Simulation summary

When spinel zinc gallate (Fd-3m, No. 227) (pressurized to 1.5 GPa) is calculated with GFN1-xTB (tight binding), the volume is 11.5 Å³/atom.
We ran GGA-PBEsol on Ba4CuZn (P4/mmm, No. 123) (remark: without LO-TO splitting) and found that its highest zone-center phonon is 113 cm-1.
When Cd3ZnS3Te (Pm) (-1% biaxial strain in the (010) plane) is calculated with LDA, the volume is 24.8 Å³/atom.
We ran r²SCAN on SrN3I (P2_1/m, No. 11) (remark: without LO-TO splitting) and found that its highest zone-center phonon is 2138 cm-1.
When Ta3Mo4 (R-3m, No. 166) is calculated with r²SCAN, the volume is 16.5 Å³/atom.
We ran r²SCAN on ordered BeS0.2Te0.8 (Imm2, No. 44) and found that its electron effective mass is 0.39 m_e.
We ran MACE-MPA-0 (machine-learned potential) on Hf2InN (R3m) and found that its formation energy is -1.04 eV/atom.
We ran SCAN+rVV10 on MgS2O6 (R3, No. 146) (remark: doubtful) and found that its hole mass (harmonic mean over directions) is 2.708 m_e.
We ran HSE06 on monoclinic copper germanium sulfide (Cc, No. 9) and found that its theoretical band gap is 1.35 eV. In the lab, Cu2GeS3 (Cc) shows a band gap of 1.59 eV (exciton photoluminescence).
We ran vdW-DF3-opt2 on K2GaBiO4 (P2/m, No. 10) and found that its hole mass (harmonic mean over directions) is 1.052 m_e, its shear modulus (Hill average) is 39.91 GPa, its Young's modulus (Hill average) is 104.2 GPa, its Poisson's ratio (Hill average) is 0.305 and its longitudinal speed of sound in a polycrystal is 4.930 km/s.
We ran GGA-PBEsol on BaCaMo2O8 (I-4, No. 82) (remark: doubtful) and found that its electron effective mass is 2.24 m_e.
We ran GGA-PBEsol on LaTiNiAs2 (I-4m2, No. 119) and found that its resistivity times mean free path, ρλ (in the basal plane) is 16.17 10⁻¹⁶ Ω m², its resistivity times mean free path, ρλ (along c) is 19.59 10⁻¹⁶ Ω m², its Poisson's ratio (Hill average) is 0.319, its longitudinal speed of sound in a polycrystal is 4.685 km/s, its transverse speed of sound in a polycrystal is 2.414 km/s and its elastic Debye temperature is 303.1 K.
When zinc diarsenide (I4_122, No. 98) is calculated with r²SCAN, the formation energy is -0.15 eV/atom. When ZnAs2 (P21/c) is measured, the formation enthalpy is -7.6 kcal/mol, or -0.11 eV/atom (298 K).
We ran PBEsol+U on CdMn2TiO6 (R3, No. 146) and found that its electron effective mass is 4.07 m_e.
We ran PBEsol+D3(BJ) on In3Ga2AsSb4 (R3m) and found that its formation energy is -0.03 eV/atom.
When ordered Pd2Si0.75Ge0.25 (I4mm, No. 107) is calculated with r²SCAN, the density is 9.414 g/cm³, the mean distance to the nearest neighbour is 2.369 Å, the lattice constant a is 5.329 Å, the lattice constant c is 12.53 Å, the mean distance from Si to its 9 nearest neighbours is 2.578 Å and the mean distance from Ge to its 9 nearest neighbours is 2.609 Å.
We ran HISS+SOC on TaZrVN3 (P3, No. 143) (lattice fixed to that of TaNbVN3) and found that its theoretical band gap is 0.00 eV.
When barium aluminum niobate (Fm-3m, No. 225) (-1.2% strain applied along the [111] axis) is calculated with GGA-PBEsol, the lowest optical phonon at the zone centre (negative if imaginary) is 133.8 cm⁻¹, the mean electronic relative permittivity is 4.951, the long-wavelength refractive index (mean over directions) is 2.225 and the birefringence (extraordinary less ordinary index) is -0.005.
We ran GGA-PBEsol on Mg4HgS2Se3 (R3m, No. 160) (+3.6% shear, axes [11-20] and [0001]) and found that its theoretical smallest direct gap is 0.776 eV.
When ScAgPb (F-43m, No. 216) is calculated with HSE06, the theoretical band gap is 0.00 eV.
When TiWVC3 (P3m1, No. 156) (under biaxial strain of +0.5% in the (10-10) plane) is calculated with r²SCAN, the lowest optical phonon at the zone centre (negative if imaginary) is 100.1 cm⁻¹.
When RuPt (P4/mmm) (on the lattice of FePt) is calculated with MACE-MPA-0 (machine-learned potential) (remark: without LO-TO splitting), the highest zone-center phonon is 203 cm-1.
When V2In (I4/mmm, No. 139) is calculated with HSE06 (remark: without LO-TO splitting), the highest zone-center phonon is 323 cm-1.
We ran r²SCAN on In5PAs4 (I-4m2) (+1.2% biaxial strain in the (001) plane) and found that its lattice constant a is 4.346 Å, its lattice constant c is 29.89 Å, its density is 5.323 g/cm³, its mean distance to the nearest neighbour is 2.632 Å, its shortest distance from In to its first shell of neighbours is 2.593 Å and its longest distance from In to its first shell of neighbours is 2.649 Å.
When Ta3VW4 (P4/mmm, No. 123) is calculated with r²SCAN, the resistivity at 300 K is 8.5 μΩ cm.
When PdNiCl6 (R-3, No. 148) is calculated with mBEEF (remark: not the ground state), the magnetic moment is 0.25 μB/atom.
We ran HSE06 on thallium(I) nitrate (R3m, No. 160) and found that its theoretical smallest direct gap is 4.947 eV.
We ran GGA-PBEsol on rhombohedral Al4C3 (R-3m) (-1% biaxial strain in the (10-10) plane) and found that its energy relative to the unstrained cell is 2.632 meV/atom and its mean in-plane stress, positive in tension is -3.700 GPa.
We ran AM05 on kesterite CZTS and found that its volume is 19.9 Å³/atom. In the lab, it shows a volume of 20.02 Å³/atom (293 K, diffraction).
We ran LDA on Ba2ScZrO6 (Fm-3m, No. 225) and found that its volume is 14.1 Å³/atom.
When Rh2Cu3 (R-3m) (on the lattice of Au2Cu3) is calculated with LDA, the theoretical band gap is 0.00 eV.
We ran PET-OMAD-S (machine-learned potential) on zinc telluride (under biaxial strain of +2.25% in the (111) plane) and found that its energy relative to the unstrained cell is 8.621 meV/atom and its mean in-plane stress, positive in tension is 2.116 GPa.